PET-OMAD-S (machine-learned potential) predicts that AlInN4Sc2 (#12) (remark: without LO-TO splitting) has an ω_max(Γ) of 648 cm-1.
PBEsol predicts that CoAgAs4 (P21/c) (remark: without LO-TO splitting) has an ω_max(Γ) of 295 cm-1.
PBE predicts that CuInSSe (#9) (remark: without LO-TO splitting) has an ω_max(Γ) of 286 cm-1.
PET-OMat-S (machine-learned potential) predicts that Al2NP (#166) (remark: without LO-TO splitting) has an ω_max(Γ) of 473 cm-1.
PBE+D3(BJ) predicts that BrNSn2 (#31) (remark: without LO-TO splitting) has an ω_max(Γ) of 499 cm-1.
PET-OMat-S (machine-learned potential) gives IrNiSi2 (#26) (remark: without LO-TO splitting) an ω_max(Γ) of 418 cm-1.
MACE-MPA-0 (machine-learned potential) gives AgCuNiSn (#31) (remark: without LO-TO splitting) an ω_max(Γ) of 183 cm-1.
PET-MAD-S 1.6 (machine-learned potential) gives CGeSi4 (#8) (remark: without LO-TO splitting) an ω_max(Γ) of 724 cm-1.
SevenNet-0 (machine-learned potential) predicts that CN5Ti6 (#65) (remark: without LO-TO splitting) has an ω_max(Γ) of 576 cm-1.
MACE-MPA-0 (machine-learned potential) predicts that AuInNiSn (#156) (remark: without LO-TO splitting) has an ω_max(Γ) of 196 cm-1.
PBEsol predicts that TiMoN2 (P-3m1) (remark: without LO-TO splitting) has an ω_max(Γ) of 622 cm-1.
PBEsol gives Ge2Si2TiW (#22) (remark: without LO-TO splitting) an ω_max(Γ) of 390 cm-1.
SevenNet-0 (machine-learned potential) gives Fe2Ni9Pt (#164) (remark: without LO-TO splitting) an ω_max(Γ) of 281 cm-1.
MACE-MPA-0 (machine-learned potential) predicts that GeSi3Sn2 (#44) (remark: without LO-TO splitting) has an ω_max(Γ) of 363 cm-1.
PET-OMat-S (machine-learned potential) predicts that CrFeSb2 (P-3m1) (remark: without LO-TO splitting) has an ω_max(Γ) of 226 cm-1.
PET-OMat-S (machine-learned potential) predicts that HfN3Ti2 (#164) (remark: without LO-TO splitting) has an ω_max(Γ) of 542 cm-1.
PBEsol gives Al4CuPt (#123) (remark: without LO-TO splitting) an ω_max(Γ) of 323 cm-1.
PET-MAD-S 1.6 (machine-learned potential) gives Al2B2N3P (#8) (remark: without LO-TO splitting) an ω_max(Γ) of 1122 cm-1.
MACE-MPA-0 (machine-learned potential) predicts that ZrCoNiSi2 (I-4m2) (remark: without LO-TO splitting) has an ω_max(Γ) of 439 cm-1.
MACE-MPA-0 (machine-learned potential) predicts that Ge2NiPd (#31) (remark: without LO-TO splitting) has an ω_max(Γ) of 240 cm-1.
PET-OMat-S (machine-learned potential) gives AlAs3GaIn (#44) (remark: without LO-TO splitting) an ω_max(Γ) of 348 cm-1.
PET-OMat-S (machine-learned potential) gives TiAlN2 (P3m1) (remark: without LO-TO splitting) an ω_max(Γ) of 675 cm-1.
rev-vdW-DF2 gives carbon (C) (#69) (remark: without LO-TO splitting) an ω_max(Γ) of 1562 cm-1. In the lab, C (Fmmm) shows a highest zone-centre phonon of 1584 cm⁻¹ (nanostructure, Raman).
PBEsol predicts that C2Ru (#59) (remark: without LO-TO splitting) has an ω_max(Γ) of 1441 cm-1.
PET-OMat-S+D3(BJ) (machine-learned potential) gives ordered InP0.5Sb0.5 (#156) (remark: without LO-TO splitting) an ω_max(Γ) of 287 cm-1.
PBEsol gives AlAuGa (#216) (remark: without LO-TO splitting) an ω_max(Γ) of 234 cm-1.
PET-MAD-S 1.6 (machine-learned potential) gives BaCu2PAs (I4mm) (remark: without LO-TO splitting) an ω_max(Γ) of 272 cm-1.
MACE-MPA-0 (machine-learned potential) predicts that PbSe5Sn4 (#139) (remark: without LO-TO splitting) has an ω_max(Γ) of 153 cm-1.
PET-OMAD-S (machine-learned potential) predicts that AgGaSeTe (P3m1) (remark: without LO-TO splitting) has an ω_max(Γ) of 171 cm-1.
PBEsol predicts that C5W6 (#12) (remark: without LO-TO splitting) has an ω_max(Γ) of 732 cm-1.
PBEsol predicts that aluminum monoxycarbide (Al2CO) (#160) (remark: without LO-TO splitting) has an ω_max(Γ) of 767 cm-1.
PET-MAD-S 1.6 (machine-learned potential) predicts that C2NbSi (#186) (remark: without LO-TO splitting) has an ω_max(Γ) of 766 cm-1.